## Zr3TiPb2O4 [Amm2]
GGA-PBEsol results
remark: doubtful
atomic volume: 15.6 Å^3/atom

## AuCu4InSn2 [Pmm2]
HSE results
remark: doubtful: it relaxed to a cell whose proportions differ from the given one's by over 8%
atomic volume: 18.4 Å^3/atom

## anatase-type TaNO, -1.5% biaxial strain in the (001) plane
MS0 results
atomic volume: 13.0 Å^3/atom
expt.: unstrained TaNO (P21/c): volume 10.76 Å³/atom (diffraction)

## In3GaAlN5 [R3m]
GGA-PBEsol results
atomic volume: 13.6 Å^3/atom

## AlInO2Cl2 [Pmm2]
r²SCAN+D3(BJ) results
atomic volume: 17.0 Å^3/atom

## TaSnSSe3 [P3m1]
HSE06+D3(BJ) results
atomic volume: 21.5 Å^3/atom

## Na2NbO3F [I4mm]
SevenNet-0 (machine-learned potential) results
atomic volume: 13.9 Å^3/atom

## Cs5HBr4 [C2/m]
GGA-PBEsol results
atomic volume: 43.7 Å^3/atom

## CaIr2B2 [Fddd]
MACE-MPA-0 (machine-learned potential) results
atomic volume: 15.1 Å^3/atom
expt.: volume 14.59 Å³/atom (diffraction)

## Mg2LuAs2 [P-3m1]
r²SCAN results
atomic volume: 21.5 Å^3/atom

## AlGaP2 [P-4m2], 4 + 4 superlattice
OFR2 results
atomic volume: 20.2 Å^3/atom

## silicon disulfide (SiS2) [Pna2_1]
GGA-PBEsol results
atomic volume: 21.5 Å^3/atom
expt.: SiS2 (I-42d): volume 21.34 Å³/atom (diffraction)

## Pb6ZnS2Se5 [R3m]
PBE0 results
atomic volume: 35.1 Å^3/atom

## Ti3Ni2Ga [P4/mmm]
HSE results
atomic volume: 14.2 Å^3/atom

## antimony selenobromide (SbSeBr) [P3m1]
DFT-LDA results
atomic volume: 27.8 Å^3/atom

## SnSiO4 [Cmmm]
OFR2 results
atomic volume: 9.9 Å^3/atom

## IrNiCu [I4mm]
HSE results
atomic volume: 12.3 Å^3/atom

## ZnHgO2 [C2/c]
r²SCAN results
atomic volume: 13.2 Å^3/atom

## SiGe2 [C222_1]
GGA-PBEsol results
atomic volume: 19.5 Å^3/atom

## Pd2Tl3 [P-3m1], -2.4% biaxial strain in the (10-10) plane
TM results
atomic volume: 21.2 Å^3/atom

## TaNbCo6Al4 [I4/mmm], -0.75% biaxial strain in the (001) plane
HSEsol results
atomic volume: 11.6 Å^3/atom

## ZnCdS2 [I-42d]
vdW-DF results
atomic volume: 24.6 Å^3/atom

## Pt2AgAu [P2/m]
r²SCAN results
atomic volume: 16.1 Å^3/atom

## WMoRu [P4/nmm]
r²SCAN results
atomic volume: 15.3 Å^3/atom